[PBEsol] ordered Ge0.25Si0.75O2 in P3, trigonal, at 3 gigapascals: hole eff. mass (directional harmonic avg.) = 1.869 m₀
[PBE] ordered Ge0.5Si2.5N4 in Pm, monoclinic, +2% axial strain along [100] at fixed cross-section: average nearest-neighbor distance = 1.760 Å, min. N–1NN distance = 1.732 Å, distance from N to its farthest first-shell neighbor = 1.863 Å
[MACE-MPA-0 (machine-learned potential)] B2Al4PAs5 in Cm, monoclinic (remark: without LO-TO splitting): top zone-centre optical mode = 439 cm-1
[PBEsol] PbHgTe2 in R-3m, rhombohedral: atomic volume = 30.0 Å³ per atom
[PW91] RhCo4 in I4/mmm, tetragonal: electronic density of states near the Fermi level (within about 0.2 eV) = 1.308 states/eV per atom, DOS spin polarization near E_F = -40.97 %, largest local magnetic moment (spin contribution) = 1.710 μB
[PBEsol] Bi2Se3, 2D form: average nearest-neighbor distance = 2.887 Å, out-of-plane distance between the outermost atoms = 6.979 Å, length of lattice vector a = 4.113 Å, mean radius of the first coordination shell around the selenium site = 2.950 Å
[PBEsol] Y2AgO4 in I4/mmm, tetragonal, at 16 gigapascals (remark: doubtful): electronic density of states near the Fermi level (within about 0.2 eV) = 0.070 states/eV per atom
[PBEsol] ordered AcZn0.5Hg0.5 in Fm-3m, cubic: incompressibility = 50 GPa
[PBE] Co9Ni3Zn2P7 in P-6: atomic volume = 11.5 Å³ per atom
[rev-vdW-DF2] HfMoSeTe3 in P3m1, trigonal, (0001) plane strained biaxially by +1%: electronic density of states near the Fermi level (within about 0.2 eV) = 0.261 states/eV per atom, strain-induced change in total energy = 1.485 meV per atom, mean biaxial stress (tension positive) = 1.099 GPa
[PBEsol] BaPbSn2O6 in Pm, monoclinic: atomic volume = 14.0 Å³ per atom
[SCAN] Pt in Fm-3m, cubic: atomic volume = 14.8 Å³ per atom; vs measured: volume = 15.09 Å³/atom (diffraction)
[PET-MAD-S 1.6 (machine-learned potential)] SnSi3CGe3 in Cm: lowest zone-center optical phonon frequency (negative if imaginary) = 85.70 cm-1
[LDA] Ag2FBr in P4/mmm, tetragonal: ΔE_f = -0.71 eV per atom
[PBEsol] FeB4 in Pnnm, -3% biaxial strain in the (010) plane: electronic density of states near the Fermi level (within about 0.2 eV) = 0.302 states/eV per atom, strain-induced change in total energy = 22.84 meV per atom, mean biaxial stress (tension positive) = -17.92 GPa
[CHGNet 0.3.0 (machine-learned potential)] MnTe in P63/mmc, hexagonal, (0001) plane strained biaxially by -1%: strain-induced change in total energy = 1.018 meV per atom, mean biaxial stress (tension positive) = -0.666 GPa
[HSE06@PBE] Os2P2NCl in Pc, -2.25% uniaxial strain along [010]: calculated VBM–CBM gap = 0.72 eV
[SevenNet-0 (machine-learned potential)] ZrSi2O6 in C222, at 3 GPa: atomic volume = 17.1 Å³ per atom
[r²SCAN] AlGa3SbP3 in R3m, rhombohedral (remark: without LO-TO splitting): top zone-centre optical mode = 406 cm-1
[PBE] ZrMoCN in P3m1, trigonal (remark: doubtful: it includes the strain energy of another functional's geometry): ΔE_f = -0.68 eV per atom
[PBEsol] NiAs-type MgTe in P63/mmc, hexagonal, (10-10) plane strained biaxially by +1%: lattice constant c = 6.875 Å, ρ_calc = 4.838 g/cm³, average nearest-neighbor distance = 2.951 Å, min. Te–1NN distance = 2.951 Å, distance from Te to its farthest first-shell neighbor = 2.972 Å, ε_⊥ (normal to the (10-10) plane) = -0.802 %; vs measured: unstrained MgTe (wurtzite, P63mc): density = 3.85 g/cm³
[SevenNet-l3i5 (machine-learned potential)] MgCu2O3 in P3m1, trigonal, at 16 gigapascals: atomic volume = 10.6 Å³ per atom; vs measured: MgCu2O3 (Pmmn) at ambient pressure: volume = 9.94 Å³/atom (diffraction)
[PBE] TiSiC2 in Cm, monoclinic, (001) plane strained biaxially by -1.6%: hole eff. mass (directional harmonic avg.) = 0.882 m₀, strain-induced change in total energy = 6.427 meV per atom, mean biaxial stress (tension positive) = -5.502 GPa
[PBE] Li2PbO2 in C2/c, monoclinic: average Li-site bond length (2 nearest neighbors) = 1.859 Å
[PBE] Nd3FeP2 in Pnma, orthorhombic: length of lattice vector a = 11.40 Å, cell parameter along the b axis = 4.098 Å, lattice constant c = 11.47 Å
[PBE] Hg3S2Se in P3m1, trigonal (remark: without LO-TO splitting): top zone-centre optical mode = 252 cm-1
[PET-MAD-S 1.6 (machine-learned potential)] ordered Cd0.5Hg0.5S in P4/mmm, tetragonal, keeping the MgHgS2 lattice: Hill shear modulus = 32.52 GPa, VRH Young's modulus = 87.33 GPa, C11 = 140.7 GPa, C12 = 77.18 GPa, C13 = 66.76 GPa, C33 = 130.9 GPa
[PBE] Cs2BiAsO4 in C2, on the lattice of Cs2BiSbO4: electron effective mass = 0.93 m₀
[EAM (force field)] Ti2CoCu in P21/m, monoclinic: atomic volume = 14.5 Å³ per atom
[Stillinger-Weber (force field)] CdZn3Se2Te2 in Pm, -2.4% biaxial strain in the (001) plane: atomic volume = 26.0 Å³ per atom
[HSE06] AlInO3 in R3c, rhombohedral: calculated VBM–CBM gap = 4.09 eV
[PBE] PtSn4 in P4/nbm, tetragonal (remark: doubtful): electronic density of states near the Fermi level (within about 0.2 eV) = 0.429 states/eV per atom